Computed values

Formula & Space group & System & Functional & Remark & Workfunction [eV] & measured \\
\hline
NiIn$_{2}$ intermetallic & No. 140 & (101) surface plane, 8.4 Å film & r2SCAN & - & 4.32 & - \\
platinum nickel germanide PtNiGe$_{2}$ & No. 11 & (010) surface plane, 7.2 Å film & PBEsol & - & 4.75 & - \\
NbN & - & (10-10) film, about 8 Å thick, with Ta for the outermost Nb & LDA & - & 4.23 & - \\
CuGaAl intermetallic & - & slab model of the (110) surface, about 8 Å thick, with In for the outermost Al & PBEsol & - & 4.49 & - \\
PtNiSi2 & Pmn21 & (100) surface, 7.0 Å film & PBE & - & 4.84 & - \\
LaYAl$_{6}$ intermetallic & No. 187 & (11$\bar{2}$0) surface plane, 9.6 Å film & PBEsol & - & 3.64 & - \\
AgCuSn intermetallic & No. 139 & (001) surface plane, 12.8 Å film & PBE & - & 4.29 & - \\
hafnium germanide Hf$_{2}$Ge & - & slab model of the (101) surface, about 8 Å thick, with Li for the outermost Hf & PBE & - & 3.80 & - \\
tantalum titanium boride TaTiB$_{2}$ & No. 166 & (10$\bar{1}$0) surface plane, 4.7 Å film & AM05 & - & 3.43 & - \\
TaSiC$_{2}$ & No. 160 & (11$\bar{2}$0) surface plane, 9.6 Å film & PBEsol & - & 4.07 & - \\
SnGeSi & No. 12 & (001) surface plane, 16.0 Å film, hydrogen-capped & PBEsol & - & 4.09 & - \\
nickel disilicide (NiSi$_{2}$) & No. 225 & (111) surface plane, 9.3 Å film & LDA & - & 4.66 & NiSi2 (Fm-3m): work function = 5.03 eV \\
As$_{3}$P & No. 166 & (10$\bar{1}$1) surface plane, 16.2 Å film & HSEsol & doubtful & 4.45 & - \\
niobium(IV) selenide (NbSe$_{2}$) & No. 194 & 2D slab, 1 layer & LDA & - & 5.77 & NbSe2 (P63/mmc): work function = 5.9 eV \\
trigonal tellurium & - & (0001) surface plane, 8.0 Å film & HSE03 & - & 5.09 & Te (P3121): work function = 4.95 eV \\
zirconium (Zr) & - & slab model of the (0001) surface, about 13 Å thick, with Sc for the outermost Zr & PBE & - & 3.89 & - \\